2H-tungsten(IV) selenide, +3.6% biaxial strain parallel to (0001) by GFN1-xTB (tight binding) → volume 20 Å³/atom; vs measured: unstrained WSe2 (P63/mmc): volume 20.15 Å³/atom (diffraction)
W2CGe (P63/mmc) by rSCAN → volume 13 Å³/atom
alpha-gallium(III) fluoride by GGA-PBEsol → volume 12 Å³/atom; vs measured: volume 11.77 Å³/atom (293 K, diffraction)
Ti3MoSi4 (Pm, #6), +3% [010] uniaxial strain by GGA-PBE → volume 15 Å³/atom